Relaxed structures from a DFT study of α-Ga2O3 (R-3c) with Ge on 6.25% of the Ga sites (2.6×10²¹ cm⁻³); periodic array of neutral dopants, at the undoped r2SCAN lattice

They can include metastable forms, forms that only their symmetry keeps from distorting, and reference structures, such as a clean host or a free molecule. Many lattices were held, and may come from another functional.

A doped cell (Ga15GeO24), relaxed in r2SCAN on the undoped crystal's lattice:
{"group": "R3", "cell": {"a": 9.971, "c": 13.444}, "sites": [["Ga", "3a", 0, 0, 0.1445], ["Ga", "3a", 0, 0, 0.3544], ["Ga", "3a", 0, 0, 0.6396], ["Ga", "9b", 0.0008, 0.5009, 0.3565], ["Ga", "9b", 0.0018, 0.5012, 0.8554], ["Ga", "9b", 0.0034, 0.5012, 0.1443], ["Ga", "9b", 0.1656, 0.8322, 0.9783], ["Ge", "3a", 0, 0, 0.8519], ["O", "9b", 0.0009, 0.3489, 0.7494], ["O", "9b", 0.001, 0.6509, 0.2507], ["O", "9b", 0.0146, 0.8328, 0.0834], ["O", "9b", 0.0153, 0.1837, 0.5836], ["O", "9b", 0.1498, 0.1481, 0.7517], ["O", "9b", 0.1523, 0.0011, 0.2498], ["O", "9b", 0.1675, 0.6823, 0.0835], ["O", "9b", 0.1706, 0.4915, 0.5812]]}
